Computed values

Crystal; Symmetry; System; measured; Method; Remark; Result
palmierite-type Ba3Nb2O8; R-3m; Ca substituting for Ba (6-fold site), 1 in 12; -; DFT-HSE06; -; "theoretical largest energy gap near the Fermi level 5.968 eV; theoretical electronic gap between occupied and empty levels 5.968 eV"
Pd2CoCuIn8; I4/mmm; -; -; MS-B86bl; -; cell volume per atom 20.9 A^3/atom
Ba6O5F; C2/m; Cl_O defect (site 3 of 3), on 1 of 15 sublattice sites; -; vdW-DF3-opt1; -; DOS near E_F (about ±0.4 eV) 0.223 states/eV per atom
RuRh3; Pm-3m; (1 1 1) face, 8.7 Å thick layer; -; DFT-HSE06; -; theoretical band gap 0.00 eV
Ir2CoZn; R3m; (11-20) face, 5.4 Å thick layer; -; DFT-HSE06; doubtful; WF 4.61 eV
HfZrRuRh; F-43m; (1 1 0) face, 4.6 Å thick layer; -; DFT-PBEsol; -; surface formation energy 1.88 J m-2
In3AlN2As2; Cm; (0 1 0) face, 9.1 Å thick layer; -; r2SCAN+rVV10; -; E_vac − E_VBM 4.85 eV
TeP2O6F2; P-3; 2D sheet, 2L; -; N12-SX; -; theoretical band gap 5.49 eV
Au5Ag4Zn4; I4/m; (1 1 0) face, 21.3 Å thick layer; -; DFT-HSE06; -; DOS near E_F (about ±0.2 eV) 0.238 states/eV per atom
Y2InGaAl3N7; Cm; -; -; DFT-PBEsol; -; cell volume per atom 13.1 A^3/atom
Ba2SrSb2; P-3m1; (10-11) face, 12.3 Å thick layer; -; DFT-HSE06; -; theoretical band gap 1.26 eV
Zr8Si; I4/mmm; (001) surface, 4.2 Å film; -; DFT-r2SCAN; -; DOS near E_F (about ±0.2 eV) 1.143 states/eV per atom
Mg3BN3 (magnesium boronitride); P63/mmc; Mo_Mg defect (4-fold site), on 1 of 24 sublattice sites; -; DSH; -; "theoretical largest energy gap near the Fermi level 2.738 eV; theoretical electronic gap between occupied and empty levels 2.738 eV; net spin magnetization integrated over the cell 2 μ_B; highest spin magnetic moment among all atomic sites 1.491 μ_B"
Au2CuSn4; C2/m; (1 1 0) face, 3.9 Å thick layer; -; DFT-PBEsol; -; surface formation energy 0.69 J m-2
CaNi2In2; I4/mmm; (1 0 0) face, 6.5 Å thick layer; -; HISS; doubtful: it includes the strain energy of another functional's geometry; surface formation energy 0.95 J m-2
WMo8; I4/mmm; neutral V_Mo defect (next to 8 Mo), cell size N_atoms = 27; -; DFT-HSE06; doubtful; DOS near E_F (about ±0.4 eV) 0.504 states/eV per atom
Pb2SeTe; I41/amd; (001) surface, 9.4 Å film; -; DFT-r2SCAN; -; surface formation energy 0.27 J m-2
SrSn2Te3; C2/m; (0 1 0) face, 20.5 Å thick layer; -; DFT (LDA); -; surface formation energy 0.57 J m-2
Nb2W3Mo2; R-3m; neutral W_Mo defect, cell size N_atoms = 28; -; DFT-r2SCAN; -; "mean outward relaxation of the nearest neighbours around the defect 0.004 Å; largest host-atom relaxation distance 0.009 Å"
Ti3MoN2; C2/m; (110) surface, 11.3 Å film; -; HSEsol; -; DOS near E_F (about ±0.2 eV) 0.448 states/eV per atom
SrLa2SnO6; P21/c; -; -; DFT-HSE06; -; E_form -2.76 eV/atom
La12PdAuIn4; P-62m; -; -; HISS; -; theoretical band gap 0.00 eV
CdSnGe2O6; C2/c; (0 0 1) face, 7.9 Å thick layer; -; DFT-HSE06; -; theoretical band gap 2.41 eV
CaMg3Zn8; Cm; Al_Mg defect (next to 3 Ca, 1 Mg and 12 Zn), on 1 of 9 sublattice sites; -; DFT-r2SCAN; -; "unit-cell edge length a 9.008 Å; lattice parameter b 5.197 Å; c lattice constant 9.157 Å; mean dopant–neighbour distance over the 16 closest atoms 3.131 Å; relative variation of the volume per atom -0.419 %"
Pd8Al; I4/mmm; -; -; DFT-r2SCAN; -; E_form -0.31 eV/atom
Fe4Pt3Pd; P4/mmm; neutral Fe vacancy, 32-atom cell, from the pure elements; -; DFT-PBEsol; -; energy of formation 1.70 eV
GeGaSbSe; -; 2D sheet; -; DFT-HSE06; doubtful; E_vac − E_VBM 5.39 eV
Cs2NiCl5; I4mm; (100) surface, 10.8 Å film; -; HISS; -; E_vac − E_VBM 7.96 eV
TaW2S6; Cm; 2D sheet, 2L; -; EV93; -; WF 5.31 eV
MgZn3Se3Te; P3m1; (11-20) face, 10.3 Å thick layer; -; DFT-PBEsol; -; theoretical E_g^dir 1.690 eV
TiSiO4 (titanium orthosilicate); P-421m; (1 0 0) face, 8.7 Å thick layer; -; DFT-r2SCAN; -; CBM depth below vacuum 5.46 eV
Ba2BiTaO6; R-3; Nb_Ba defect, on 1 of 6 sublattice sites; Ba2BiTaO6 (R-3): band gap = 3.2 eV (film, 40 nm, optical absorption); r2SCANh; -; "theoretical largest energy gap near the Fermi level 1.169 eV; theoretical electronic gap between occupied and empty levels 1.012 eV; net spin magnetization integrated over the cell 1 μ_B; highest spin magnetic moment among all atomic sites 0.149 μ_B"